Calculated properties

compound & space group & case & experiment & theory & remark & result \\
\hline
monoclinic VMoF₆ & C2/m, no. 12 & - & - & DFT-r2SCAN & the magnetic order is undecided & net magnetization 0.00 μ_B/atom \\
hexagonal AcFe₂H₆ & P6/mmm, no. 191 & - & - & DFT-r2SCAN & - & bulk modulus K 93 GPa \\
tetragonal CaPbN₂ & P4̄m2, no. 115 & no spin & - & DFT-r2SCAN & - & bulk modulus K 93 GPa \\
hexagonal Zr₅Ru₁₉P₁₂ & P6̄2m, no. 189 & - & - & DFT-PBEsol & - & bulk modulus K 258 GPa \\
tetragonal GeTe₂ & I4̄2d, no. 122 & - & GeTe2 (phase not stated): optical gap = 0.84 eV (film, annealed at 80 °C, partly crystallised, Tauc plot) & DFT-HSE06 & - & calculated VBM–CBM gap 0.79 eV \\
C36 HfZn2 & P63/mmc & - & - & DFT-r2SCAN & - & shear modulus G 75 GPa; Young's modulus of elasticity 187 GPa \\
rhombohedral K₂Na₂ZnP₂ & R3̄m, no. 166 & - & - & DFT-r2SCAN & - & cell volume per atom 29.5 A^3/atom \\
orthorhombic Ta₃GaSi & Pmc2₁, no. 26 & - & - & DFT-r2SCAN & - & net magnetization 0.00 μ_B/atom \\
monoclinic SrBiO₃ & P2₁/c, no. 14 & - & - & DFT-HSE06 & - & calculated VBM–CBM gap 1.20 eV \\
γ-Nb4N3 & I4/mmm & - & - & DFT-PBEsol & - & bulk modulus K 305 GPa \\
monoclinic Mg₈Pt₂Sn & C2/m, no. 12 & - & - & the RPA on a reaction (on r²SCAN's orbitals) & - & RPA reaction energy for releasing solid Mg 0.14 eV per Mg atom \\
orthorhombic KInF₄ & Cmcm, no. 63 & - & - & DFT-HSE06 & - & calculated VBM–CBM gap 6.68 eV \\
tetragonal Fe₅Sn₇ & I4mm, no. 107 & - & - & DFT-r2SCAN & - & formation energy per atom 0.16 eV/atom \\
C6O3N6 & P63/m & - & - & r²SCAN+D4 & - & shear modulus G 4 GPa; Young's modulus of elasticity 10 GPa \\
Gd3ScO6 & Ia-3 & - & - & DFT-HSE06 & - & calculated VBM–CBM gap 4.92 eV \\
monoclinic InTeS & Pc, no. 7 & - & - & DFT-HSE06 & - & calculated direct gap E_g^dir 1.19 eV \\
triclinic GaSbO₄·H₂O & P1̄, no. 2 & - & - & DFT-r2SCAN & - & net magnetization 0.00 μ_B/atom \\
orthorhombic ordered Sn₀.₅Ge₀.₅Se(010) surface & Pmc2₁, no. 26 & - & - & r²SCAN+rVV10 & - & surface formation energy 0.37 J m-2 \\
hexagonal MnRu₃ & P6₃/mmc, no. 194 & no spin & - & DFT-r2SCAN & - & bulk modulus K 330 GPa \\
orthorhombic Ag₂PdO₂ & Immm, no. 71 & - & - & r²SCAN+rVV10 & - & net magnetization 0.00 μ_B/atom \\
tetragonal Zn₂GeS₄(101) surface & I4̄2m, no. 121 & - & - & DFT-r2SCAN & - & IP 6.54 eV \\
tetragonal ordered Hf₀.₅Ti₀.₅O₂ & P4̄2₁m, no. 113 & - & - & DFT-r2SCAN & - & cell volume per atom 11.5 A^3/atom \\
orthorhombic Sc₂TiO₅ & Cmc2₁, no. 36 & - & - & r²SCAN0 & - & calculated VBM–CBM gap 6.17 eV \\
orthorhombic Mg₂ZnSe₂S(100) surface & Cmc2₁, no. 36 & - & - & DFT-r2SCAN & - & surface formation energy 0.49 J m-2 \\
monoclinic NaLiZnTe₂ & P2/m, no. 10 & - & - & r²SCAN+rVV10 & - & shear modulus G 17 GPa; Young's modulus of elasticity 43 GPa \\
cubic perovskite SrFeO₃ & - & - & bulk modulus = 146 GPa & r²SCAN, Reuss's bound at 300 K & - & B_R (300 K, r2SCAN) 152.1 GPa \\
tetragonal NiPt₄(231) surface & I4/m, no. 87 & - & - & DFT-r2SCAN & - & WF 5.26 eV \\
monoclinic Pt₂SnSb₂Te & Pm, no. 6 & no spin & - & DFT-r2SCAN & - & formation energy per atom -0.54 eV/atom \\
rhombohedral Fe₈Al₃ & R3̄m, no. 166 & - & - & r²SCAN with spin-orbit coupling in second variation & - & r2SCAN m_orb at the site with the largest local moment 0.038 μ_B \\
TeF4 & P212121 & - & - & diffusion Monte Carlo on cohesion (with LDA's fixed nodes) & - & E_coh (DMC) 3.20 eV/atom \\
orthorhombic BaMg₅Hg₂ & Immm, no. 71 & - & - & DFT-HSE06 & - & calculated VBM–CBM gap 0.00 eV \\
monoclinic CdBe₂Se₃ & Cc, no. 9 & - & - & DFT-HSE06 & - & calculated VBM–CBM gap 3.32 eV \\